MgNi₂In₃Sn₂ (Amm2, No. 38) (non-spin-polarized) was studied in r2SCAN, where its calculated band gap equals 0.00 eV.
Within r2SCAN+rVV10, Ag₂ThF₆ (P6̄2m, No. 189) is found to have a calculated band gap of 2.95 eV.
Within r2SCANh, RbNa₂AuO₂ (Pnnm, No. 58) is found to have a calculated band gap of 3.31 eV.
Within HSEsol, Cs2ZnBrCl3 (P21/m) is found to have a calculated band gap of 5.75 eV.
Within HSE06, RbCo₂F₆ (F4̄3m, No. 216) is found to have a calculated band gap of 2.18 eV.
LiCoAs (P4/nmm) was studied in r2SCAN, where its calculated band gap equals 0.00 eV.
Within r2SCAN, Cs₂KOsO₆ (P1, No. 1) is found to have a calculated band gap of 1.67 eV.
MnCrVO₅ (C2/c, No. 15) was studied in PBE+U, where its calculated band gap equals 0.95 eV.
Within PBE, sodium orthothioborate (C2/c, No. 15) is found to have a calculated band gap of 2.57 eV.
Within HSE06, vacancy-ordered double perovskite cesium chloroplatinate is found to have a calculated band gap of 3.31 eV. In experiments on Cs2PtCl6 (Fm-3m), the optical gap is 2.16 eV (powder).
Within r2SCAN0, Fr₂KYCl₆ (I4/m, No. 87) is found to have a calculated band gap of 7.50 eV.
Within PBEsol, Ba2PbTeO6 (R-3) is found to have a calculated band gap of 1.90 eV.
Within r2SCANh, Sr2ZnH6 (Fm-3m) is found to have a calculated band gap of 2.44 eV.
Within HSE06, Cs₂K₂BeP₂ (R3̄m, No. 166) is found to have a calculated band gap of 1.67 eV.
Cs2PdI2Br4 (Imm2) was studied in HSEsol, where its calculated band gap equals 0.87 eV.
LaSbOSe₂ (P2₁/c, No. 14) (start: r²SCAN) was studied in GW (G0W0 from r2SCAN), where its calculated band gap equals 1.43 eV. Experimentally, LaSbOSe2 (P4/nmm) has a band gap of 1.0 eV (powder, diffuse reflectance).
Within r2SCAN, Na₃Ti₄F₁₈ (R3̄, No. 148) is found to have a calculated band gap of 0.38 eV.
Within HSE06, Cs₂KBiF₆ (Fm3̄m, No. 225) is found to have a calculated band gap of 6.29 eV.
TiPd₂ (I4/mmm, No. 139) was studied in r2SCAN, where its calculated band gap equals 0.00 eV.
vanadyl arsenate (P4/n, No. 85) was studied in PBE, where its calculated band gap equals 1.92 eV.
zinc-blende CdSe (F-43m) was studied in HSE06, where its calculated band gap equals 1.52 eV. In the lab, it shows a band gap of 1.7 eV (zincblende, 300 K).
Within r2SCAN+U, Li₂NiF₅ (Immm, No. 71) is found to have a calculated band gap of 1.57 eV.
Within HSE06, KAuTe (P6̄m2, No. 187) is found to have a calculated band gap of 0.00 eV.
cubic perovskite CsCaCl3 (Pm-3m) was studied in HSE06, where its calculated band gap equals 6.69 eV.
Zr₆FeIn₂ (P6̄2m, No. 189) was studied in PBE, where its calculated band gap equals 0.00 eV.
Within PBE, Li13Si3 (C2/m) is found to have a calculated band gap of 0.00 eV.
Within an optimally tuned hybrid, calcium carbonate (P2₁2₁2₁, No. 19) is found to have a calculated band gap of 9.68 eV.
Li₃(TeO₃)(OH) (P2₁/m, No. 11) was studied in r2SCAN+rVV10, where its calculated band gap equals 4.09 eV.
LaSmAl (Pnma, No. 62) was studied in r2SCAN (remark: 4f levels left out), where its calculated band gap equals 0.00 eV.
RbCuHfSe3 (Cmcm) was studied in PBE, where its calculated band gap equals 0.38 eV. Measurements on it find a band gap of 1.2 eV (powder, diffuse reflectance).
Within r2SCAN+U, PbTiF₆ (Fm3̄m, No. 225) is found to have a calculated band gap of 4.31 eV.
Within HSE06, half-Heusler ThPtSn is found to have a calculated band gap of 1.06 eV.